Computed values

Formula	Symmetry	Theory	Remark	Volume per atom [Å3/atom]	expt.
hcp Al	-	PET-MAD-S 1.6 (machine-learned potential)	-	16.0	Al (Fm-3m): volume = 16.41 Å³/atom (diffraction)
BaPbHfZrO6	Pmmm, orthorhombic	DFT (PBEsol)	-	14.3	-
SiGe3	Imm2, orthorhombic	PET-OMat-S (machine-learned potential)	-	22.9	-
ZrSiC2	P63mc	DFT (PBEsol)	-	13.1	-
CuMg2GaS4 (copper magnesium gallium sulfide)	I-42m, tetragonal	DFT (PBEsol)	-	20.3	-
Cs2Pb2BrCl5	I4/mmm, tetragonal	PBE+D3(BJ)	-	37.3	-
intermetallic MgAg2	C2/m, monoclinic	EAM (force field)	doubtful: it relaxed to a cell whose proportions differ from the given one's by over 8%	18.6	-
intermetallic Pt3Hg	Pm-3m, cubic	PET-OMAD-S (machine-learned potential)	-	16.0	-
CsLiTeO4	I-4, tetragonal	PET-MAD-S 1.6+D3(BJ) (machine-learned potential)	-	20.1	-
Lu2InSbO6	R3	DFT (PBEsol)	-	13.7	-
HfSn3S4Se4	Pm	PBE+D3(BJ)	-	24.0	-
Ba4Zr3TiO12 (barium zirconium titanium oxide)	Im-3m, cubic	DFT (PBEsol)	-	14.1	-